ZnScInO₄ in R3m, #160
functional: TPSS
remark: doubtful: it includes the strain energy of another functional's geometry
formation energy from the elements: -2.19 eV per atom

Cu₂Ba₄O₃Se₃ in Cm, #8
functional: MACE-MPA-0 (machine-learned potential)
remark: doubtful: it relaxed to a cell whose proportions differ from the given one's by over 8%
formation energy from the elements: -1.61 eV per atom

CoPd₄PtSi₃ in Pm, #6
functional: DFT (PBEsol)
formation energy from the elements: -0.59 eV per atom

InSb-IV in Cmcm
functional: r2SCAN+D3(BJ)
remark: doubtful: it includes the strain energy of another functional's geometry
formation energy from the elements: -0.06 eV per atom
measured: InSb (F-43m): formation enthalpy -34.1 kJ/mol (298 K, tin solution calorimetry)

lithium thioantimonate in P4̄3m, #215
functional: PBEsol+D3(BJ)
formation energy from the elements: -0.80 eV per atom

Ga₉Fe₃Pr₂ in Cmcm, #63
functional: DFT (PBE)
formation energy from the elements: -0.34 eV per atom

Bi4PO4I in C2/m
functional: DFT (PBEsol)
formation energy from the elements: -0.92 eV per atom

Co₂Th in Fd3̄m, #227
functional: DFT (r2SCAN)
formation energy from the elements: 0.00 eV per atom